First-principles data

Q: What does SevenNet-0 (machine-learned potential) give for tetragonal BaCoGa$_{6}$ (space group P4/mmm) (remark: without LO-TO splitting)?
A: The highest zone-center phonon frequency is 191 cm-1.

Task: estimate the PBEsol result for orthorhombic chromium diantimonide (space group Pnn2) (+1% axial strain in the [100] direction).
Answer: density of states within about 0.4 eV of the Fermi level 0.423 states/eV per atom, largest spin moment on one atom 2.493 μB, energy relative to the unstrained cell 0.789 meV/atom and uniaxial stress, positive in tension 1.135 GPa
In experiments on unstrained CrSb2 (orthorhombic marcasite, Pnnm), the ordered moment is 1.9 μB (for Cr, neutron diffraction).

Task: estimate the HSE06 result for Sr2ZrSnO6 (space group P4/mmm).
Answer: volume 13.8 Å³/atom

Task: estimate the SevenNet-l3i5+D3(BJ) (machine-learned potential) result for rhombohedral Ca$_{4}$PdO$_{6}$ (space group R$\bar{3}$c).
Answer: volume 12.7 Å³/atom

Q: What does PBEsol+SOC give for Mn2Pd4InSn (space group R-3m) (spins ferromagnetic)?
A: The density of states within about 0.4 eV of the Fermi level is 0.491 states/eV per atom, the largest spin moment on one atom is 3.852 μB and the largest orbital moment on one atom, in size is 0.012 μB.

Q: What does HSE06 give for L12 trinickel aluminide (-0.8% axial strain in the [111] direction)?
A: The net magnetic moment is 0.30 μB/atom.
Experiment gives unstrained Ni3Al (Pm-3m) a saturation moment per atom of 0.0563 μB (magnetization measurement).

Q: What does TM give for VTiNbS6 (space group Cm) (-2.25% uniaxial strain along [010])?
A: The net magnetic moment is 0.21 μB/atom.

Q: What does PBEsol give for tetragonal CoPdSi$_{2}$ (space group P4mm)?
A: The lowest optical phonon at the zone centre (negative if imaginary) is 159.7 cm⁻¹, the reflectance at 589 nm is 47.95 %, the refractive index at 589 nm is 3.292, the extinction coefficient at 589 nm is 2.622, the refractive index at 193 nm is 1.901 and the extinction coefficient at 193 nm is 2.401.

Task: estimate the MEAM (force field) result for tetragonal MnCo$_{2}$Ni$_{9}$ (space group P4/mmm).
Answer: volume 11.1 Å³/atom

Task: estimate the PBEsol result for rhombohedral HgB$_{2}$GeO$_{6}$ (space group R$\bar{3}$).
Answer: calculated smallest direct gap 2.315 eV

Task: estimate the r2SCAN result for antiperovskite Li$_{3}$SeH (+1% (111) biaxial strain, out-of-plane dimension fixed).
Answer: energy relative to the unstrained cell 0.453 meV/atom and mean in-plane stress, positive in tension 0.880 GPa

Q: What does r2SCAN give for tetragonal TaTiNbMo$_{5}$ (space group I4mm)?
A: The lattice constant a is 4.501 Å, the lattice constant c is 12.73 Å, the density is 10.32 g/cm³ and the mean distance to the nearest neighbour is 2.741 Å.

Q: What does HSE06 give for infinite-layer YNiO$_{2}$?
A: The calculated band gap is 0.00 eV.

Q: What does r2SCAN give for tetragonal Cu$_{6}$TaVTe$_{8}$ (space group P$\bar{4}$m2) (+1% (110) biaxial strain)?
A: The volume is 26.5 Å³/atom.

Task: estimate the PBEsol result for 33R-silicon carbide (space group R3m) (at 4 GPa).
Answer: mean electron effective mass 0.48 m_e
Experimentally, SiC (α, wurtzite, P63mc) at ambient pressure has an electron mass of 0.6 m_e.

Q: What does optB88-vdW give for monoclinic AuRhS$_{2}$ (space group P2/c)?
A: The volume is 19.1 Å³/atom.

Task: estimate the PBEsol result for Ru3CuAl4 (space group P2/m).
Answer: calculated band gap 0.00 eV

Q: What does r2SCAN give for orthorhombic Ta$_{6}$MoW$_{4}$Rh (space group Imm2)?
A: The volume is 16.6 Å³/atom.

Task: estimate the PBEsol result for monoclinic Pd$_{3}$Si$_{4}$ (space group C2/m) (-1% (001) biaxial strain).
Answer: density of states within about 0.2 eV of the Fermi level 0.320 states/eV per atom and mean in-plane stress, positive in tension -1.676 GPa

Q: What does MS-PBEl give for triclinic C$_{10}$H$_{12}$As$_{2}$ (space group P$\bar{1}$)?
A: The calculated band gap is 2.94 eV.

Q: What does MACE-MPA-0 (machine-learned potential) give for monoclinic Co$_{2}$Cu$_{3}$Au$_{3}$ (space group P2/m)?
A: The shear modulus (Hill average) is 38.23 GPa, the Young's modulus (Hill average) is 105.2 GPa, the Poisson's ratio (Hill average) is 0.376, the longitudinal speed of sound in a polycrystal is 3.838 km/s, the transverse speed of sound in a polycrystal is 1.711 km/s and the elastic Debye temperature is 236.8 K.

Task: estimate the OFR2 result for tetragonal CaYFe$_{2}$O$_{5}$ (space group P4/mmm) (at the lattice parameters of BaYFe$_{2}$O$_{5}$).
Answer: density of states within about 0.2 eV of the Fermi level 0.396 states/eV per atom, spin polarisation near the Fermi level -70.77 % and largest spin moment on one atom 3.602 μB

Task: estimate the HSE06 result for trigonal InGa$_{4}$AlN$_{6}$ (space group P3).
Answer: calculated smallest direct gap 3.020 eV and median energy of the optical transitions 8.903 eV

Task: estimate the DD-r²SCANH result for monoclinic C$_{22}$H$_{16}$N$_{2}$ (space group P2$_{1}$/c) (at 0.5 GPa).
Answer: calculated band gap 3.65 eV

Task: estimate the PBEsol result for hexagonal HoSH (space group P$\bar{6}$m2) (at the lattice parameters of HoSeH).
Answer: mean distance to the nearest neighbour 2.420 Å and mean distance from the S site to its 12 nearest neighbours 2.902 Å

Q: What does r2SCAN give for tetragonal Au$_{3}$Cd (space group I4/mmm)?
A: The density of states within about 0.2 eV of the Fermi level is 0.275 states/eV per atom and the mean Fermi velocity is 13.91 10⁵ m/s.

Q: What does SevenNet-0 (machine-learned potential) give for rhombohedral TiGaH$_{6}$ (space group R$\bar{3}$m)?
A: The lowest optical phonon at the zone centre (negative if imaginary) is 131.1 cm⁻¹.

Task: estimate the SevenNet-0 (machine-learned potential) result for rhombohedral LaInTeSe (space group R3m).
Answer: elastic constant C44 13.51 GPa, Poisson's ratio (Hill average) 0.308, longitudinal speed of sound in a polycrystal 2.838 km/s, transverse speed of sound in a polycrystal 1.494 km/s and elastic Debye temperature 153.0 K

Task: estimate the SevenNet-0+D3(BJ) (machine-learned potential) result for tetragonal ordered GaAs$_{0.2}$Sb$_{0.8}$ (space group I$\bar{4}$) (at the lattice parameters of In$_{5}$AsSb$_{4}$).
Answer: elastic constant C44 15.16 GPa, Poisson's ratio (Hill average) 0.103, longitudinal speed of sound in a polycrystal 2.663 km/s, transverse speed of sound in a polycrystal 1.771 km/s and elastic Debye temperature 178.6 K

Q: What does r²SCAN+D3(BJ) give for trigonal ordered In$_{0.125}$Ga$_{0.875}$Te$_{0.25}$Se$_{0.75}$ (space group P3m1) (at 2 GPa)?
A: The lattice constant a is 3.815 Å, the lattice constant c is 31.81 Å, the density is 5.517 g/cm³, the mean distance to the nearest neighbour is 2.477 Å, the shortest distance from Te to its first shell of neighbours is 2.587 Å and the longest distance from Te to its first shell of neighbours is 2.740 Å.

Q: What does BEEF-vdW give for cubic Ca$_{3}$ZnO (space group Pm$\bar{3}$m) (+1% (110) biaxial strain)?
A: The density of states within about 0.2 eV of the Fermi level is 0.619 states/eV per atom, the energy relative to the unstrained cell is 1.216 meV/atom and the mean in-plane stress, positive in tension is 0.926 GPa.

Task: estimate the r2SCAN result for orthorhombic ordered K$_{0.5}$Na$_{0.5}$TaO$_{3}$ (space group Amm2) (-1.5% (100) biaxial strain).
Answer: calculated smallest direct gap 2.906 eV